Computed values

According to DFT-LDA, a Zr atom occupying a Hf lattice site (site 1 of 3) in Hf5TiN6 (No. 123) (20% Zr doping) has a D(E) averaged from about 0.4 eV below to about 0.4 eV above EF of 0.328 states/eV per atom.
According to revPBE, Ti2HfCN2 (Imm2) has a D(E) averaged from about 0.4 eV below to about 0.4 eV above EF of 0.352 states/eV per atom.
According to SCAN, the neutral Te vacancy (site 3 of 3) in ordered HfSe0.5Te1.5 (No. 156) (24-atom supercell) has a D(E) averaged from about 0.4 eV below to about 0.4 eV above EF of 0.237 states/eV per atom.
According to DFT-LDA, a neutral Nb vacancy in NbAs2 (I4/mmm) (27-atom cell) has a D(E) averaged from about 0.4 eV below to about 0.4 eV above EF of 0.448 states/eV per atom.
According to DFT (PBEsol), an As atom occupying a Si lattice site in Pd6GeSi2 (No. 157) (1 of 6 replaced) has a D(E) averaged from about 0.4 eV below to about 0.4 eV above EF of 0.198 states/eV per atom.
According to revPBE, Ag3Cu3Sn2 (No. 25) has a D(E) averaged from about 0.4 eV below to about 0.4 eV above EF of 0.277 states/eV per atom.
At the DFT (PBE) level, the neutral N vacancy (next to 3 Cr) in HfNbCrN3 (No. 156) (24-atom supercell) (remark: doubtful: the cells may differ in a second way, such as a distortion that only some of them made, so their differences needn't come from the stated change) shows a D(E) averaged from about 0.4 eV below to about 0.4 eV above EF of 0.397 states/eV per atom, a spin polarisation near the Fermi level of -4.31 %, a total magnetic moment per cell of 8.038 μ_B and a largest single-site spin moment (m_max) of 2.019 μ_B.
According to DFT (r2SCAN), a neutral Ge vacancy in A15 Ta3Ge (Pm-3n) (32-atom cell) has a D(E) averaged from about 0.4 eV below to about 0.4 eV above EF of 0.920 states/eV per atom.
According to DFT (PBEsol), HfC (I4/mmm) (under +0.5% of biaxial strain in the (001) plane) has a D(E) averaged from about 0.4 eV below to about 0.4 eV above EF of 0.150 states/eV per atom.
At the SCAN level, MoReS2Te2 (Imm2) shows a D(E) averaged from about 0.4 eV below to about 0.4 eV above EF of 0.372 states/eV per atom.
At the AM05 level, gamma-Ni shows a D(E) averaged from about 0.4 eV below to about 0.4 eV above EF of 1.542 states/eV per atom, a spin polarisation near the Fermi level of -65.38 % and a largest single-site spin moment (m_max) of 0.656 μ_B. Experiment gives Ni (Fm-3m) an ordered moment of 0.6 μB (for Ni, reduced to saturation at 0 K).
According to DFT (PBEsol), Sr2TiNbO6 (I4/m) has a D(E) averaged from about 0.4 eV below to about 0.4 eV above EF of 0.213 states/eV per atom.
According to DFT (PBEsol), the neutral Ge vacancy in ordered PtGe0.5Si0.5 (No. 51) (32-atom supercell) has a D(E) averaged from about 0.4 eV below to about 0.4 eV above EF of 0.202 states/eV per atom.
According to DFT (PBEsol), Ti2CN (No. 47) has a D(E) averaged from about 0.4 eV below to about 0.4 eV above EF of 0.314 states/eV per atom.
At the DFT-LDA level, hcp Sc (P63/mmc) shows a D(E) averaged from about 0.4 eV below to about 0.4 eV above EF of 1.639 states/eV per atom.
At the r²SCAN+rVV10 level, NbWSe2Te2 (No. 156) shows a D(E) averaged from about 0.4 eV below to about 0.4 eV above EF of 0.431 states/eV per atom.
At the revTPSS level, ZnSnAs2 (No. 160) shows a D(E) averaged from about 0.4 eV below to about 0.4 eV above EF of 0.086 states/eV per atom.
At the DFT (PBEsol) level, Ti2ZrCN2 (I4mm) shows a D(E) averaged from about 0.4 eV below to about 0.4 eV above EF of 0.316 states/eV per atom.
According to vdW-DF-C09, ordered Hf0.5Zr0.5Se1.5Te0.5 (No. 156) has a D(E) averaged from about 0.4 eV below to about 0.4 eV above EF of 0.187 states/eV per atom.
According to PBE+D3(BJ), neutral S on the W site (site 1 of 3) in NbW3S4Se4 (No. 6) (24-atom supercell) has a D(E) averaged from about 0.4 eV below to about 0.4 eV above EF of 0.388 states/eV per atom.
At the DFT (r2SCAN) level, Co2AgCu (No. 1) shows a D(E) averaged from about 0.4 eV below to about 0.4 eV above EF of 0.665 states/eV per atom, a spin polarisation near the Fermi level of -60.58 % and a largest single-site spin moment (m_max) of 1.933 μ_B.
At the DFT (r2SCAN) level, Zr2CoNiIn (No. 65) shows a D(E) averaged from about 0.4 eV below to about 0.4 eV above EF of 0.662 states/eV per atom.
At the DFT (PBE) level, a neutral Cr-on-Nb antisite in NbCrN (P4/nmm) (24-atom cell) shows a D(E) averaged from about 0.4 eV below to about 0.4 eV above EF of 0.469 states/eV per atom, a spin polarisation near the Fermi level of 11.49 %, a total magnetic moment per cell of 1.85 μ_B and a largest single-site spin moment (m_max) of 2.083 μ_B.
At the DFT (r2SCAN) level, a Sb atom occupying a Rh lattice site in RhO2 (No. 136) (1 of 8 replaced) shows a D(E) averaged from about 0.4 eV below to about 0.4 eV above EF of 0.487 states/eV per atom.